We ran WC on a two-dimensional (2D) nanosheet of Mo1 Nb1 Se2 Te2 and found that its computed band gap is 0.0 eV.
When Cd3ZnS4 (cadmium zinc sulfide) (space group Cm, No. 8) (+2.4% strain along [100], no Poisson relaxation) is calculated with PBEsol, the computed band gap is 1.1 eV.
We ran rSCAN on a two-dimensional (2D) nanosheet of bismuth(III) sulfide (+2.4% in-plane biaxial strain) and found that its computed band gap is 1.1 eV.
When FeAs2 (space group Pnnm) is calculated with r²SCAN, the computed band gap is 0.5 eV. When it is measured, the band gap is 0.22 eV (298 K).
We ran PBE on intermetallic TaCu (space group Pm-3m, No. 221) and found that its computed band gap is 0.0 eV.
We ran r²SCAN on intermetallic Ru3NiCuAl3 (space group Amm2, No. 38) ((001)-plane biaxial strain: +1%) and found that its computed band gap is 0.0 eV.
When Sr2PbZrO6 (strontium lead zirconium oxide) (space group P4/mmm, No. 123) is calculated with WC, the computed band gap is 0.7 eV.
We ran PBE on CrMnSe2 (chromium manganese selenide) (space group Imm2, No. 44) (at the lattice parameters of CrMnTe2) and found that its computed band gap is 0.0 eV.
When Zr3TiO8 (zirconium titanium oxide) (space group I-42m, No. 121) ((110)-plane biaxial strain: -2%) is calculated with PBEsol, the computed band gap is 3.3 eV.
When FeSi-type ruthenium monosilicide (space group P2_13, No. 198) is calculated with HSE06@PBE (remark: doubtful: the step to a band edge, which was taken from another method's bands, may not hold here), the computed band gap is 0.4 eV. In the lab, it shows a band gap of 0.26 eV (electrical transport).
When SrCoNO2 (space group P4/mmm) is calculated with revPBE, the computed band gap is 0.0 eV.
When Ge1 Si1 (space group Pmma, No. 51) (at 6 gigapascals) is calculated with HSE06, the computed band gap is 0.8 eV. Experimentally, Si0.5Ge0.5 (alloy, amorphous) has an optical gap of 1.43 eV (film, hydrogenated a-Si,Ge:H, about 50 at.% Ge, magnetron sputtered, Tauc plot).
When cinnabar mercuric telluride is calculated with PBEsol, the computed band gap is 0.4 eV. Measurements on HgTe (F-43m) find a band gap of 0.0 eV (300 K).
When MgCd3Zn4O8 (space group Pm) (+1.5% uniaxial strain along [001]) is calculated with PBE, the computed band gap is 0.4 eV.
We ran TPSS on Ge1 N8 Si2 Sn3 (space group C2, No. 5) and found that its computed band gap is 0.9 eV.
We ran RPBE on CsCl-type CaTl (space group Pm-3m, No. 221) and found that its computed band gap is 0.0 eV.
We ran HSE06@PBE on Sr2SnS4 (strontium tin sulfide) (space group Ama2, No. 40) ((010) biaxial strain, ε∥ = +2.4%, ε⊥ = 0) and found that its computed band gap is 3.4 eV.
When zinc-blende tin carbide (at 12 gigapascals) is calculated with HSE06, the computed band gap is 2.0 eV.
When CaCd2P2 (calcium cadmium phosphide) (space group P-3m1, No. 164) is calculated with GW (G0W0 from PBE), the computed band gap is 1.4 eV. Experimentally, it has a band gap of 1.58 eV (powder, photoluminescence).
When MgSnO2 (magnesium tin oxide) (space group P4mm, No. 99) is calculated with HSE06, the computed band gap is 2.2 eV.
We ran HSE06+D4 on Mg6ZnO7 (magnesium zinc oxide) (space group R-3m, No. 166) (+2% strain along [11-20], no Poisson relaxation) and found that its computed band gap is 5.2 eV.
We ran mBJ on Cu2GaAlS4 (copper gallium aluminum sulfide) (space group I-4, No. 82) ((001)-plane biaxial strain: +1.5%) and found that its computed band gap is 1.7 eV.
When Ge2SiN4 (space group Cc) is calculated with B3LYP, the computed band gap is 4.4 eV.
We ran PBE0@PBE on Cl1 Re3 S4 (space group P-1, No. 2) ((001)-plane biaxial strain: -1.5%) and found that its computed band gap is 2.4 eV.
We ran LDA on Ag1 Ga1 O1 Se1 (space group Pmm2, No. 25) and found that its computed band gap is 0.0 eV.
When potassium aurate (space group Cmcm, No. 63) is calculated with PBE+D3(BJ), the computed band gap is 1.6 eV.
When Co3ZnSi5 (cobalt zinc silicide) (space group P3m1, No. 156) is calculated with PBE, the computed band gap is 0.0 eV.
We ran PBE on B3 In1 P4 (space group P-43m, No. 215) (at the lattice parameters of GaB3P4) and found that its computed band gap is 0.0 eV.
When ε-iron is calculated with PBEsol+SOC, the computed band gap is 0.0 eV. In experiments on Fe (Im-3m), the band gap is 0 eV (a metal, no gap).
We ran GW (G0W0 from PBE) on S1 Se1 W1 (space group P-3m1, No. 164) (remark: doubtful) and found that its computed band gap is 0.0 eV. In experiments on S1 Se1 W1 (P3m1), the optical gap is 1.9 eV (film, 1 layer, 0 K, photoluminescence).
We ran PBE0 on rock-salt lead(II) telluride (space group Fm-3m, No. 225) and found that its computed band gap is 1.6 eV. When PbTe (Fm-3m) is measured, the band gap is 0.31 eV (cubic, 298 K).
We ran HSE06@PBE on Cd4HfSnO8 (cadmium hafnium tin oxide) (space group P2/m, No. 10) (at 2.5 gigapascals) and found that its computed band gap is 2.5 eV.